Formula	Symmetry	experiment	Theory	Remark	Result
monoclinic KCuPO$_{4}$·H$_{2}$O	P2$_{1}$/c, No. 14	-	r²SCAN+U	-	largest atomic moment 0.70 μB; magnetisation 0.00 T; lead of parallel spins over the best other order -15 meV per magnetic atom
Co21Ga2B6	Fm-3m	-	r²SCAN	-	largest atomic moment 2.09 μB; magnetisation 1.08 T; size of the spin polarisation at Fermi level 59 %; lead of parallel spins over the best other order 26 meV per magnetic atom
Li2FeW2O8	P-1	-	r²SCAN+U	-	largest atomic moment 3.42 μB; magnetisation 0.00 T; lead of parallel spins over the best other order -2 meV per magnetic atom
cubic Fe1 Ir1	Pm$\bar{3}$m, No. 221	-	r²SCAN	-	largest atomic moment 3.35 μB; magnetisation 0.00 T; size of the spin polarisation at Fermi level 0.00 %; lead of parallel spins over the best other order -138 meV per magnetic atom
tetragonal Co8 Fe1	I4/mmm, No. 139	-	r²SCAN	-	largest atomic moment 2.98 μB; magnetisation 2.13 T; size of the spin polarisation at Fermi level 69 %; lead of parallel spins over the best other order 105 meV per magnetic atom
monoclinic Co4 Mn1 Sn6	Cm, No. 8	-	r²SCAN	the magnetic order is undecided	largest atomic moment 4.27 μB; magnetisation 0.00 T; size of the spin polarisation at Fermi level 0.00 %; lead of parallel spins over the best other order -1.6 meV per magnetic atom
HfMnAl	Cmcm	-	r²SCAN	-	largest atomic moment 3.21 μB; magnetisation 0.00 T; size of the spin polarisation at Fermi level 0.00 %; lead of parallel spins over the best other order -41 meV per magnetic atom
LuMn2Si2	I4/mmm	-	r²SCAN	-	largest atomic moment 2.34 μB; magnetisation 0.00 T; size of the spin polarisation at Fermi level 0.00 %; lead of parallel spins over the best other order -32 meV per magnetic atom
orthorhombic Cs1 F6 Fe1 Mg1	Imma, No. 74	-	r²SCAN+U	-	largest atomic moment 4.08 μB; magnetisation 0.00 T; lead of parallel spins over the best other order -32 meV per magnetic atom
MnP-type ruthenium arsenide	-	-	r²SCAN	-	largest atomic moment 0.32 μB; magnetisation 0.00 T; size of the spin polarisation at Fermi level 0.00 %; lead of parallel spins over the best other order -13 meV per magnetic atom
orthorhombic Mn3 O10 Sr4	Cmce, No. 64	-	r²SCAN+U	-	largest atomic moment 2.53 μB; magnetisation 0.00 T; lead of parallel spins over the best other order -23 meV per magnetic atom
trigonal K3 O8 V3	P$\bar{3}$m1, No. 164	-	r²SCAN+U	-	largest atomic moment 1.48 μB; magnetisation 0.00 T; lead of parallel spins over the best other order -4 meV per magnetic atom
ScNbFe4	F-43m	Sc0.5Nb0.5Fe2 (alloy, P63/mmc): saturation moment per atom = 0.1433 μB (4 K, magnetometry)	r²SCAN	-	largest atomic moment 2.48 μB; magnetisation 0.99 T; size of the spin polarisation at Fermi level 18 %
orthorhombic Ba1 Cu1 O7 V2	Pnma, No. 62	-	r²SCAN+U	the magnetic order is undecided	largest atomic moment 0.73 μB; magnetisation 0.07 T; lead of parallel spins over the best other order 0.0 meV per magnetic atom
spinel CuTi$_{2}$S$_{4}$	-	-	r²SCAN+rVV10	-	largest atomic moment 0.30 μB; magnetisation 0.07 T; size of the spin polarisation at Fermi level 53 %; lead of parallel spins over the best other order 5 meV per magnetic atom
K2MnO4	Pnma	-	r²SCAN+U	the magnetic order is undecided	largest atomic moment 0.81 μB; magnetisation 0.10 T; lead of parallel spins over the best other order 0.0 meV per magnetic atom